Calculated properties

| Formula | Space group | Case | Theory | Remark | Highest optical phonon frequency at Γ [1/cm] | measured |
|---|---|---|---|---|---|---|
| CsCl-type TaMo | - | - | revPBE | without LO-TO splitting | 218 | - |
| SrGaSnH (strontium gallium tin hydride) | P3m1, No. 156 | +1.6% biaxial strain in the (0001) plane, other dimensions held | PBEsol | without LO-TO splitting | 1188 | - |
| cubic strontium fluoride | Fm-3m, No. 225 | at 15 GPa | PBEsol | without LO-TO splitting | 359 | SrF2 (fluorite, Fm-3m) at ambient pressure: highest zone-centre phonon = 383 cm⁻¹ (300 K) |
| In3P2Sb | Imm2, No. 44 | - | PET-OMat-S (machine-learned potential) | without LO-TO splitting | 300 | In3P2Sb (alloy, F-43m): highest zone-centre phonon = 295 cm⁻¹ (film, room-temperature Raman scattering) |
| K4ZnAs2 (potassium zinc arsenide) | R-3m, No. 166 | - | PBEsol | without LO-TO splitting | 324 | - |
| perovskite-type Sc3BIn | - | - | PBEsol | without LO-TO splitting | 458 | - |
| intermetallic TiIrAl | I4mm, No. 107 | - | MACE-MPA-0 (machine-learned potential) | without LO-TO splitting | 323 | - |
| delafossite CuInO2 | R-3m | at 9 GPa | PBEsol | without LO-TO splitting | 708 | CuInO2 (3-layer polytype, R-3m) at ambient pressure: highest zone-centre phonon = 678 cm⁻¹ (powder, Raman) |
| intermetallic LiGa | Fd-3m, No. 227 | -3% biaxial strain in the (001) plane | vdW-DF2 | without LO-TO splitting | 295 | - |
| HfNbC | R3m | - | PBEsol | without LO-TO splitting | 640 | - |
| Pt2Cu3 | P-3m1 | - | PBEsol | without LO-TO splitting | 262 | - |
| Li2SiN2 | I4/mmm, No. 139 | - | PET-MAD-S 1.6 (machine-learned potential) | without LO-TO splitting | 1312 | - |
| intermetallic RuCuNb2 | P4/mmm, No. 123 | - | PBEsol | without LO-TO splitting | 216 | - |
| NaCl-type lanthanum phosphide | - | at 8 GPa | r2SCAN | without LO-TO splitting | 184 | - |
| intermetallic Sc2Fe | I4/mcm, No. 140 | - | PBEsol | without LO-TO splitting | 270 | - |
| antifluorite potassium telluride | - | - | PBEsol | without LO-TO splitting | 111 | - |